Computed values

Formula & Symmetry & System & Method & Remark & Result & experimental value \\
\hline
3R-TaS$_2$ & - & - & WC & - & average DOS within approximately ±0.2 eV of the Fermi level 0.732 states/eV per atom; average Fermi velocity 2.801 10⁵ m/s & - \\
Co & - & (111) film, about 14 Å thick, with Rh for the outermost Co & PBE & - & net spin moment 1.32 Bohr magnetons per atom & - \\
CuPt-ordered In2AsSb & R3m & (11-20) surface, 11.1 Å film & PBE & - & computed smallest valence-to-conduction band gap at the same k-point 0.456 eV & InAs0.50Sb0.50 (alloy, zinc blende, F-43m): band gap = 0.11 eV (film, 5 K, magneto-infrared transmission) \\
(11$\bar{2}$0) MoSiC$_2$ surface & P6$_3$mc & 7.8 Å thick film & optB88-vdW & doubtful: it includes the strain energy of another functional's geometry & surface energy γ 2.14 J/m2 & - \\
MgPbSSe & Cm & - & PET-OMat-S (machine-learned potential) & - & volume per atom 23.8 Å³/atom & - \\
(11$\bar{2}$0) HfTaC$_2$ surface & R$\bar{3}$m & 4.8 Å thick film & r²SCAN & - & workfunction 3.76 eV & - \\
Al$_3$As$_2$Bi & I$\bar{4}$m2 & - & PBEsol & - & elastic constant C$_{44}$ 40.11 GPa & - \\
Hf$_2$AgCd & P4mm & with -1.5% equibiaxial strain applied parallel to (001) & vdW-DF-C09 & - & average DOS within approximately ±0.4 eV of the Fermi level 0.495 states/eV per atom & - \\